Within DFT (PBE), In3Ru [P4_2/mnm] (uniaxially strained by -3% along [110]) is found to have a lattice constant a of 6.994 Å, a lattice parameter c of 7.481 Å, a calculated density of 8.091 g/cc, a nearest-neighbor distance averaged over all atoms of 2.679 Å, a minimum first-shell distance around Ru of 2.616 Å and a longest Ru–neighbour distance in the first coordination sphere of 3.096 Å. As measured, unstrained In3Ru (P42/mnm) has a = 6.995, c = 7.236 Å (powder X-ray diffraction).

Within DFT (PBE), ordered Hf0.75Zr0.25O2 [Amm2] is found to have a lattice constant a of 3.598 Å, a b lattice parameter of 7.193 Å, a lattice parameter c of 10.48 Å, a calculated density of 9.239 g/cc, a nearest-neighbor distance averaged over all atoms of 2.066 Å and a minimum first-shell distance around Hf of 2.062 Å.

cubic zirconia [Fm-3m] (under 5 GPa) was studied in DFT (PBE), where its lattice constant a equals 5.084 Å, its calculated density equals 6.230 g/cc, its nearest-neighbor distance averaged over all atoms equals 2.201 Å, its minimum first-shell distance around O equals 2.201 Å, its longest O–neighbour distance in the first coordination sphere equals 2.201 Å and its volume change equals -2.011 %. When ZrO2 (cubic, Fm-3m) at ambient pressure is measured, a = 5.065 Å and the density is 5.89 g/cm³ (single crystal).

Within DFT (PBE), Pb5SnS4Se2 [C2/m] (+1.5% uniaxial strain along [010]) is found to have a lattice constant a of 22.16 Å, a b lattice parameter of 4.346 Å, a lattice parameter c of 7.390 Å, a calculated density of 7.150 g/cc, a nearest-neighbor distance averaged over all atoms of 3.002 Å and a minimum first-shell distance around Pb of 2.995 Å.

Within PBE+U, FeInRb2O4 [P2_1/m] is found to have a lattice constant a of 6.015 Å, a b lattice parameter of 5.986 Å, a lattice parameter c of 8.307 Å and a ∠(a, c) of the conventional cell of 91.80 deg.

V2Hf3Se10 [P-3m1] (-3% (0001) biaxial strain) was studied in PBE+D3(BJ), where its lattice constant a equals 3.487 Å, its lattice parameter c equals 30.09 Å, its calculated density equals 7.478 g/cc, its nearest-neighbor distance averaged over all atoms equals 2.580 Å, its minimum first-shell distance around V equals 2.509 Å and its longest V–neighbour distance in the first coordination sphere equals 2.509 Å.

IrMgP2 [R3m] (under 3 GPa) was studied in DFT (PBE), where its lattice constant a equals 3.834 Å, its lattice parameter c equals 19.17 Å, its calculated density equals 5.687 g/cc, its nearest-neighbor distance averaged over all atoms equals 2.307 Å, its minimum first-shell distance around Mg equals 2.478 Å and its longest Mg–neighbour distance in the first coordination sphere equals 2.560 Å.

Within PBE+D3(BJ), NbZrHf2S8 [P-3m1] (-2% (0001) biaxial strain) is found to have a lattice constant a of 3.470 Å, a lattice parameter c of 23.07 Å, a calculated density of 5.506 g/cc, a nearest-neighbor distance averaged over all atoms of 2.509 Å, a minimum first-shell distance around Zr of 2.525 Å and a longest Zr–neighbour distance in the first coordination sphere of 2.525 Å.

Zr2HfMg [Pmm2] (under 8 GPa) was studied in DFT (PBEsol), where its lattice constant a equals 2.983 Å, its b lattice parameter equals 5.038 Å, its lattice parameter c equals 5.356 Å, its calculated density equals 7.947 g/cc, its nearest-neighbor distance averaged over all atoms equals 2.983 Å and its minimum first-shell distance around Zr equals 2.983 Å.

Within DFT (PBEsol), TaHfSi2 [R-3m] (uniaxially strained by -2% along [11-20]) is found to have a lattice constant a of 3.663 Å, a lattice parameter c of 18.28 Å, a calculated density of 9.883 g/cc, a nearest-neighbor distance averaged over all atoms of 2.574 Å, a minimum first-shell distance around Hf of 2.631 Å and a longest Hf–neighbour distance in the first coordination sphere of 2.636 Å.

Cu6STe5 [Pmm2] (+0.5% (001) biaxial strain) was studied in PBE+D3(BJ), where its lattice constant a equals 3.283 Å, its b lattice parameter equals 3.930 Å, its lattice parameter c equals 19.05 Å, its calculated density equals 7.101 g/cc, its nearest-neighbor distance averaged over all atoms equals 2.513 Å and its minimum first-shell distance around Cu equals 2.267 Å.

Ag3Co3Fe2 [P4mm] was studied in DFT (PBEsol), where its lattice constant a equals 3.822 Å, its lattice parameter c equals 7.208 Å, its calculated density equals 9.653 g/cc, its nearest-neighbor distance averaged over all atoms equals 2.506 Å, its minimum first-shell distance around Co equals 2.389 Å and its longest Co–neighbour distance in the first coordination sphere equals 2.723 Å.

Within DFT (PBEsol), ZnNiCa [Imma] (under 3 GPa) is found to have a lattice constant a of 5.225 Å, a b lattice parameter of 5.249 Å, a lattice parameter c of 7.060 Å, a calculated density of 5.631 g/cc, a nearest-neighbor distance averaged over all atoms of 2.673 Å and an average Ca-site bond length (16 nearest neighbors) of 3.057 Å.

Within DFT (PBE), indium bismuthide [F-43m] is found to have a lattice constant a of 6.854 Å, a calculated density of 6.681 g/cc, a nearest-neighbor distance averaged over all atoms of 2.968 Å and a minimum nearest-neighbour distance for Bi of 2.968 Å.

Within DFT (PBE), Zn2SeTe [P3m1] (+2% uniaxial strain along [0001]) is found to have a lattice constant a of 4.194 Å, a lattice parameter c of 7.053 Å, a calculated density of 5.213 g/cc, a nearest-neighbor distance averaged over all atoms of 2.551 Å, a minimum first-shell distance around Se of 2.511 Å and a longest Se–neighbour distance in the first coordination sphere of 2.551 Å.

Within DFT (PBE), TlLi3Te3 [Pm-3m] (+1% (111) biaxial strain) is found to have a lattice constant a of 6.039 Å, a calculated density of 4.586 g/cc, a nearest-neighbor distance averaged over all atoms of 3.019 Å, a minimum first-shell distance around Tl of 3.019 Å, a longest Tl–neighbour distance in the first coordination sphere of 3.019 Å and a strain component in the direction normal to (111) of -1.342 %.

AlGaIn4As6 [Cm] (under 1 GPa) was studied in r2SCAN meta-GGA, where its lattice constant a equals 18.31 Å, its b lattice parameter equals 4.190 Å, its lattice parameter c equals 8.379 Å, its calculated density equals 5.335 g/cc, its nearest-neighbor distance averaged over all atoms equals 2.544 Å and its minimum first-shell distance around In equals 2.609 Å.

Within DFT (PBE), MgCo6P4 [P-6m2] is found to have a lattice constant a of 6.564 Å and a lattice parameter c of 3.356 Å. Measurements on it find a = 6.609, c = 3.38 Å (diffraction).

Within r2SCAN meta-GGA, PtPdGeSi [Pm] (+2.4% uniaxial strain along [100]) is found to have a lattice constant a of 5.809 Å, a b lattice parameter of 3.558 Å, a lattice parameter c of 6.101 Å, a calculated density of 10.60 g/cc, a nearest-neighbor distance averaged over all atoms of 2.455 Å and a minimum first-shell distance around Ge of 2.506 Å.

ordered Hf0.25Zr0.25Ti0.5O2 [Pmmm] (-1% (001) biaxial strain) was studied in DFT (PBE), where its lattice constant a equals 3.093 Å, its b lattice parameter equals 6.666 Å, its lattice parameter c equals 6.795 Å, its calculated density equals 5.850 g/cc, its nearest-neighbor distance averaged over all atoms equals 2.006 Å and its minimum first-shell distance around O equals 1.960 Å.

Within DFT (PBEsol), a 2D slab of VMoS4 (uniaxial strain of -0.8% in the sheet plane, transverse to the shortest primitive vector) is found to have a lattice constant a of 3.143 Å, a b lattice parameter of 5.402 Å, a nearest-neighbor distance averaged over all atoms of 2.341 Å, a distance between the outermost atomic planes of 3.067 Å, a minimum first-shell distance around Mo of 2.373 Å and a longest Mo–neighbour distance in the first coordination sphere of 2.384 Å.

NaLaZr2O6 [Pmm2] was studied in DFT (PBE), where its lattice constant a equals 4.110 Å, its b lattice parameter equals 8.325 Å, its lattice parameter c equals 4.200 Å, its calculated density equals 5.088 g/cc, its nearest-neighbor distance averaged over all atoms equals 2.140 Å and its minimum first-shell distance around La equals 2.476 Å.

SrAl2ZrO6 [R32] (at 8 GPa) was studied in DFT (PBEsol), where its lattice constant a equals 5.191 Å, its lattice parameter c equals 12.51 Å, its calculated density equals 5.609 g/cc, its nearest-neighbor distance averaged over all atoms equals 1.929 Å, its minimum first-shell distance around O equals 1.831 Å and its longest O–neighbour distance in the first coordination sphere equals 2.057 Å.

Within DFT (PBEsol), OsK2Cl4Br2 [Imm2] (under 0.5 GPa) is found to have a lattice constant a of 6.981 Å, a b lattice parameter of 9.686 Å, a lattice parameter c of 6.931 Å, a calculated density of 4.039 g/cc, a nearest-neighbor distance averaged over all atoms of 2.605 Å and a minimum first-shell distance around Os of 2.320 Å.

Within DFT-LDA, ZrGe3O8 [C2/m] (under 6 GPa) is found to have a lattice constant a of 8.811 Å, a b lattice parameter of 5.961 Å, a lattice parameter c of 4.465 Å, a calculated density of 6.193 g/cc, a nearest-neighbor distance averaged over all atoms of 1.880 Å and an average Ge-site bond length (6 nearest neighbors) of 1.887 Å.

Within DFT (PBEsol), Ga2AlInO6 [R3] is found to have a lattice constant a of 5.069 Å, a lattice parameter c of 13.59 Å, a calculated density of 6.215 g/cc, a nearest-neighbor distance averaged over all atoms of 1.932 Å, a minimum first-shell distance around In of 2.082 Å and a longest In–neighbour distance in the first coordination sphere of 2.280 Å.

Within DFT (PBE), ZnSnMg6Se8 [C2/m] is found to have a lattice constant a of 13.65 Å, a b lattice parameter of 7.877 Å, a lattice parameter c of 6.828 Å, a calculated density of 4.613 g/cc, a nearest-neighbor distance averaged over all atoms of 2.746 Å and a ∠(a, c) of the conventional cell of 109.5 deg.

Within DFT-LDA, Hg2SnSe4 [I-4] is found to have a lattice constant a of 5.718 Å, a lattice parameter c of 11.38 Å, a calculated density of 7.461 g/cc and a nearest-neighbor distance averaged over all atoms of 2.575 Å. Experimentally, Hg2SnSe4 (I-4) has a = 5.779, c = 11.558 Å and a density of 7.13 g/cm³ (thiogallate (defect chalcopyrite), calculated from lattice parameters, X-ray).

Within DFT (PBE), Fe5Ru7B3 [P2/m] is found to have a lattice constant a of 10.89 Å, a b lattice parameter of 2.838 Å, a lattice parameter c of 11.45 Å and a ∠(a, c) of the conventional cell of 90.10 deg.

Within PBE+U, MgMnRu3O8 [P63mc] is found to have a lattice constant a of 5.951 Å and a lattice parameter c of 9.984 Å.

HfPd5 [F-43m] was studied in DFT (PBE), where its lattice constant a equals 7.347 Å, its calculated density equals 11.90 g/cc and its nearest-neighbor distance averaged over all atoms equals 2.744 Å.

Al3CuAg [P2/m] was studied in DFT (PBEsol), where its lattice constant a equals 5.283 Å, its b lattice parameter equals 4.105 Å, its lattice parameter c equals 7.504 Å, its calculated density equals 5.189 g/cc, its nearest-neighbor distance averaged over all atoms equals 2.539 Å and its ∠(a, c) of the conventional cell equals 97.04 deg.